First-principles data

- InGaAlSb$_{3}$ in Pm, monoclinic: DFT-HSE06 calculated widest gap near the Fermi level 0.824 eV, calculated gap between filled and empty levels 0.824 eV
- CdZnSiO$_{4}$ in Cm, monoclinic, Au$_{\mathrm{Zn}}$ defect (3-fold site), site fraction 1/4: DD-RSH-CAM calculated widest gap near the Fermi level 3.324 eV, calculated gap between filled and empty levels 3.324 eV, net spin moment of the cell 1 μB, largest spin moment on one atom 0.460 μB
- Ge$_{2}$N$_{2}$O in Cm, monoclinic: DD-RSH-CAM calculated widest gap near the Fermi level 5.748 eV, calculated gap between filled and empty levels 5.748 eV
- Bi4Se3O4 in Amm2, Sn substituting for Bi (site 1 of 3), 12.5% Sn: DFT-PBEsol (remark: doubtful: the moment doesn't fit the electron count, so bands are partly filled on this k-mesh) calculated widest gap near the Fermi level 0.652 eV, calculated gap between filled and empty levels 0.000 eV
- Ga4Al2PAs5 in Pm: WC calculated widest gap near the Fermi level 1.055 eV, calculated gap between filled and empty levels 1.055 eV
- Sc4InAl2N7 in Cm, neutral Sc vacancy (site 2 of 4), 42-atom cell: r2SCAN+rVV10 calculated widest gap near the Fermi level 1.684 eV, calculated gap between filled and empty levels 0.000 eV
- GeAs$_{2}$Te$_{4}$ in R$\bar{3}$m, rhombohedral: HISS calculated widest gap near the Fermi level 0.564 eV, calculated gap between filled and empty levels 0.564 eV
- AsP, Pb substituting for As in a sheet, 1 in 16: DFT-HSE06 (remark: doubtful: a missing or small moment may come from starting with too little spin, or none) calculated widest gap near the Fermi level 1.768 eV, calculated gap between filled and empty levels 0.000 eV
- In$_{2}$Ga$_{2}$SnO$_{8}$ in C2/m, monoclinic: SCAN0 calculated widest gap near the Fermi level 4.318 eV, calculated gap between filled and empty levels 4.318 eV
- SrBi$_{2}$O$_{4}$ in C2/m, monoclinic, Ru$_{\mathrm{Bi}}$ defect (site 2 of 2), site fraction 1/8: DFT-r2SCAN calculated widest gap near the Fermi level 0.917 eV, calculated gap between filled and empty levels 0.917 eV
- Rb$_{2}$SeCl$_{6}$ in Fm$\bar{3}$m, cubic: mBEEF calculated widest gap near the Fermi level 2.818 eV, calculated gap between filled and empty levels 2.818 eV
- NaAuI$_{4}$O$_{12}$ in P1, triclinic, W$_{\mathrm{I}}$ defect (site 2 of 4), site fraction 1/8: DFT-HSE06 calculated widest gap near the Fermi level 1.856 eV, calculated gap between filled and empty levels 1.856 eV, net spin moment of the cell 1 μB, largest spin moment on one atom 0.550 μB; vs expt.: undoped NaAuI4O12 (P1): band gap = 2.6 eV
- Cd$_{3}$Zn$_{5}$S$_{5}$Se$_{3}$ in Pm, monoclinic, Bi$_{\mathrm{Se}}$ defect (next to 3 Cd and 1 Zn), site fraction 1/6: DFT-HSE06 (remark: doubtful) calculated widest gap near the Fermi level 0.340 eV, net spin moment of the cell 0.000 μB, largest spin moment on one atom 0.000 μB
- Zr$_{2}$TiS$_{4}$Se$_{2}$ in Cm, monoclinic, neutral Vac$_{\mathrm{S}}$ defect (site 4 of 4), 36-atom host supercell: HSE06+D3(BJ) (remark: doubtful) calculated widest gap near the Fermi level 0.590 eV
- Si$_{2}$C$_{3}$ in Cm, monoclinic, neutral Vac$_{\mathrm{C}}$ defect (site 2 of 6), 50-atom host supercell: HSE12 (remark: doubtful) calculated widest gap near the Fermi level 0.754 eV
- ZrTiGe$_{2}$O$_{8}$ in P2, monoclinic, neutral Vac$_{\mathrm{Ge}}$ defect (site 2 of 2), 24-atom host supercell: DFT-HSE06 calculated widest gap near the Fermi level 1.720 eV, calculated gap between filled and empty levels 0.000 eV, net spin moment of the cell 4 μB, largest spin moment on one atom 0.689 μB
- MgSiO3 post-perovskite in Cmcm, As substituting for Si, 1 in 12: DFT-HSE06 calculated widest gap near the Fermi level 2.938 eV, calculated gap between filled and empty levels 1.304 eV, net spin moment of the cell 1 μB, largest spin moment on one atom 0.253 μB; vs expt.: undoped MgSiO3 (enstatite, Pbca): band gap = 8.8 eV (300 K, normal-incidence specular reflectance)
- ZnInAlO$_{4}$ in Cmcm, orthorhombic, neutral In$_{\mathrm{Zn}}$ defect, 28-atom host supercell: DFT-HSE06 calculated widest gap near the Fermi level 2.878 eV, calculated gap between filled and empty levels 0.000 eV
- MgHgSe$_{2}$ in P1, triclinic, Au$_{\mathrm{Hg}}$ defect (site 2 of 2), Au doping level: 12.5%: DSH calculated widest gap near the Fermi level 1.353 eV, calculated gap between filled and empty levels 1.353 eV, net spin moment of the cell 1 μB, largest spin moment on one atom 0.335 μB
- MgCd3Zn2O6 in R3, Ca substituting for Mg, 1 in 4: r2SCAN0 calculated widest gap near the Fermi level 2.854 eV, calculated gap between filled and empty levels 2.854 eV
- orthorhombic ZnSiN$_{2}$, Ag$_{\mathrm{Zn}}$ defect, site fraction 1/8: DFT-r2SCAN calculated widest gap near the Fermi level 2.690 eV, calculated gap between filled and empty levels 0.053 eV
- Cd$_{5}$ZnS$_{2}$Te$_{4}$ in P1, triclinic, P$_{\mathrm{Te}}$ defect (site 3 of 4), site fraction 1/8: DFT-PBEsol calculated widest gap near the Fermi level 0.455 eV, calculated gap between filled and empty levels 0.000 eV
- Sc$_{6}$TeO$_{12}$ in R$\bar{3}$, rhombohedral, Pb$_{\mathrm{Sc}}$ defect, site fraction 1/12: DD-r2SCANH calculated widest gap near the Fermi level 2.174 eV, calculated gap between filled and empty levels 1.809 eV, net spin moment of the cell 1 μB, largest spin moment on one atom 0.331 μB
- Hg$_{4}$BiS$_{2}$Cl$_{5}$ in P2$_{1}$, monoclinic, Pb$_{\mathrm{Hg}}$ defect (site 2 of 4), site fraction 1/8: PBEsol+D3 calculated widest gap near the Fermi level 1.994 eV, calculated gap between filled and empty levels 1.994 eV; vs expt.: undoped Hg4BiS2Cl5 (P21): band gap = 2.52 eV (powder, diffuse reflectance)